barium tantalum oxide (BaTaO3) [Pm-3m, No. 221]; vdW-DF-cx; computed band-gap energy 0.00 eV
Y-Ir-Zn-Al compound Y3IrZn2Al3 [P-62m, No. 189]; HSE06; computed band-gap energy 0.00 eV
yttrium palladium mercury germanide (YPdHgGe2) [F222, No. 22]; HSE06; computed band-gap energy 0.00 eV
Cu2ZnI4 [I-42m], -1% uniaxial strain along [100]; evGW@r2SCAN; computed band-gap energy 3.45 eV; vs observed: Cu2ZnI4 (I-42m): band gap 3.1 eV (film, optical absorption)
Mn-Co-Ga compound MnCo3Ga4 [P4/mmm, No. 123], +2% uniaxial strain along [001]; PBEsol+DMFT; computed band-gap energy 0.00 eV
Pt4Al3Ga [Im-3m]; HSE06; computed band-gap energy 0.00 eV
platinum palladium boride (Pt2PdB) [Imma, No. 74]; HSE06; computed band-gap energy 0.00 eV
yttrium scandium indium nitride (YScInN3) [I4mm, No. 107], +1.6% biaxial strain in the (001) plane, other dimensions held; DSH; computed band-gap energy 1.92 eV
AgGa3As2Te2 [P-4m2]; HSE06; computed band-gap energy 0.67 eV
As1 Ga1 In2 P2 [I-4m2, No. 119]; HSE06; computed band-gap energy 1.23 eV
Br2 Cl1 I1 Pb2 [Pm, No. 6]; DD-RSH-CAM; computed band-gap energy 3.88 eV
Rb2PbCd2Se4 [C2/m], +3% uniaxial strain along [010], other dimensions held; HSE06; computed band-gap energy 2.04 eV
CeAu2Mg [Fm-3m]; LDA; computed band-gap energy 0.00 eV
Cd1 S3 Se2 Zn4 [R3m, No. 160], on the lattice of MgZn4S3Se2; DSH; computed band-gap energy 2.91 eV
Au2Ga2SSe3 [C2]; HSE06 (remark: doubtful: this method may have relaxed the cell to another structure than the given one); computed band-gap energy 1.91 eV
Fe-Pt compound FePt5 [Cmmm, No. 65]; PBEsol+SOC; computed band-gap energy 0.00 eV